DFT results

Calculations on a zinc-for-indium substitution in InGaAl4P6 [P3m1] (substituted fraction x = 1/4) with hybrid DFT (HSE06) yield a computed highest occupied to lowest unoccupied eigenvalue gap of 0.000 eV.
With DFT (LDA), we obtain for CaZn2Bi2 [P-3m1] a computed band gap of 0.00 eV.
Calculations on a zinc-for-copper substitution in Cs4Cu2SbBi [Amm2] (substituted fraction x = 1/8) with DFT-PBEsol yield a substitution energy of 0.17 eV.
With HISS, we obtain for a bismuth trifluoride(0001) slab [P-3c1] (7.2 Å slab) a valence band maximum below the vacuum level of 9.91 eV.
Calculations on CdGa4O7 [C2/c] with DFT (r2SCAN) yield a lattice constant a of 12.93 Å, a unit-cell parameter b of 9.096 Å, a lattice constant c of 5.588 Å and a cell angle beta (conventional cell) of 104.6 degrees.
With DFT (r2SCAN), we obtain for Co2PdAl3 [P4/mmm] a DOS near E_F (about ±0.2 eV) of 0.297 states/eV per atom.
Calculations on a magnesium-for-germanium substitution in Hf3Ge2 [P4/mbm] (substituted fraction x = 1/12) with DFT (r2SCAN) yield a substitution energy of 2.86 eV.
With SevenNet-0 (machine-learned potential), we obtain for AgSbH5F [I4mm] an E_f of -0.07 eV/atom.
Calculations on HfNb3WC5 [R3m] with HISS yield a DOS near E_F (about ±0.4 eV) of 0.222 states/eV per atom.
Calculations on a sulfur-for-selenium substitution in RbCo2Se2 [I4/mmm] (substituted fraction x = 1/10) with DFT-PBEsol yield a DOS near E_F (about ±0.4 eV) of 0.841 states/eV per atom, an electron spin polarization in an energy window around E_F of 24.05 %, a total magnetization of the cell of 8.999 μB and a maximum atom-resolved spin moment of 0.896 μB.
Calculations on zinc cyanamide [I-42d] with DFT (r2SCAN) yield a volume of 13.1 Å3/atom. Measurements on ZnCN2 (I-42d) find a volume of 13.16 Å³/atom (293 K, diffraction).
With SOGGA11, we obtain for a neutral C interstitial in ZrCo3Si2 [P6/mmm] (36-atom cell) a DOS near E_F (about ±0.4 eV) of 0.643 states/eV per atom.
Calculations on HRhS2 [Pmn21] with MACE-MPA-0+D3(BJ) (machine-learned potential) yield a lowest zone-centre optic mode frequency (negative when imaginary) of 80.82 1/cm.
Calculations on scandium antimonide [P63/mmc] with DFT-PBEsol yield a computed band gap of 0.00 eV.
Calculations on Mo substituting for Ta in GdTaO4 [P2/c] (25% Mo) with HISS (remark: doubtful) yield a computed widest band gap in the vicinity of the Fermi level of 2.931 eV.
With DFT-PBEsol, we obtain for an Y6PdCu5(010) slab [Cmmm] (7.3 Å slab) a surface energy of 1.25 J/m^2.
Calculations on In5AlP2As4 [P1] with DFT (r2SCAN) yield a lattice constant a of 4.216 Å, a unit-cell parameter b of 8.435 Å and a lattice constant c of 9.437 Å.
Calculations on ordered Hf0.5Zr0.25Ti0.25N [P3m1] with PET-OMAD-S (machine-learned potential) yield a bulk modulus K of 248 GPa.
With SevenNet-l3i5 (machine-learned potential), we obtain for Ni5Pt3Pd6Al2 [C2] an E_mix (ref. Pt4Pd3Al and Ni4Pd3Al, both I4/mmm) of -15.41 meV per atom.
With HSE06+D3, we obtain for a nanosheet of LaFI2 [P63/mmc] (4-layer stack) a computed min. direct gap of 3.776 eV.
Calculations on SrZrAs2O8 [C2/m] with hybrid DFT (HSE06) yield a volume of 15.3 Å3/atom.
Calculations on a silver-for-lead substitution in PbCdZn2Se4 [I-4] (substituted fraction x = 1/4) with hybrid DFT (HSE06) (remark: doubtful) yield a total magnetization of the cell of 0.000 μB and a maximum atom-resolved spin moment of 0.000 μB.
Calculations on Al4P3N [Pm-3m] with DFT-PBEsol yield a DOS near E_F (about ±0.4 eV) of 0.259 states/eV per atom, a polycrystalline shear modulus in the Voigt-Reuss-Hill approximation of 72.62 GPa, a modulus of elasticity (Hill average) of 182.3 GPa, a max. Γ phonon freq. (computed cell) of 412.6 1/cm, a Hill-averaged Poisson ratio of 0.255 and a longitudinal acoustic velocity (polycrystalline average) of 8.406 km s⁻¹.
With DFT (r2SCAN), we obtain for neutral antisite scandium on the copper sublattice (site 3 of 3) in CaSc2Cu9 [C2/m] (36-atom supercell) (remark: doubtful: the k-mesh, or the interpolation on it, may be too coarse) a DOS near E_F (about ±0.4 eV) of 0.580 states/eV per atom.